First-principles data

Formula, Symmetry, System, Method, Remark, Static dielectric constant, measured
orthorhombic potassium sodium phosphide (KNa₂P), Immm, -, DFT (r2SCAN), -, 14.9, -
rhombohedral K₃AuSeS, R3c, -, DFT-PBEsol, -, 6.9, -
tetragonal Rb₂GeF₄Br₂, I4/mmm, ε_biax = +2.25% in the (100) plane, DFT (r2SCAN), -, 4.8, -
hexagonal Ba₃BPO₃, P6₃/mmc, -, DFT (r2SCAN), -, 14.8, -
Cs3RbLi2P2, Pm, +3% uniaxial strain along [100], DFT-PBEsol, doubtful, 15.0, -
monoclinic Rb₂SeBr₄I₂, C2/m, -, DFT (r2SCAN), -, 9.2, -
Mg3Zn2O5, R-3m, -, DFT-PBEsol, -, 14.9, -
monoclinic titanium(IV) oxide (TiO₂), C2/m, -, DFT-PBEsol, -, 55.2, TiO2 (phase not stated): static permittivity 85 (at 1 MHz)
Rb2IBrF2, Cmcm, -, DFT-PBEsol, -, 9.1, -
cubic monocalcium gallate (CaGa₂O₄), Fd-3m, -, DFT (LDA), -, 10.8, "CaGa2O4 (phase not stated): static permittivity 10.6 (ceramic, at microwave frequency, sintered at 1275 C)"
rock-salt CaO, Fm-3m, -, r²SCAN+D3(BJ)-ATM, -, 13.7, static permittivity 11.1 (infrared dielectric response)
trigonal thallium magnesium scandium chloride (TlMgScCl₆), P312, -, DFT (r2SCAN), -, 8.6, -
monoclinic scandium dioxide (ScO₂), C2/m, -, DFT (r2SCAN), -, 12.6, -
Sc2YAl2N5, R3m, -, DFT (r2SCAN), -, 42.8, -
monoclinic barium scandium oxide (Ba₂Sc₂O₅), C2/m, -, DFT-PBEsol, -, 16.4, -
orthorhombic rubidium platinum sulfide (Rb₂PtS₂), Immm, using the K₂PtS₂ cell parameters, DFT (r2SCAN), -, 7.3, -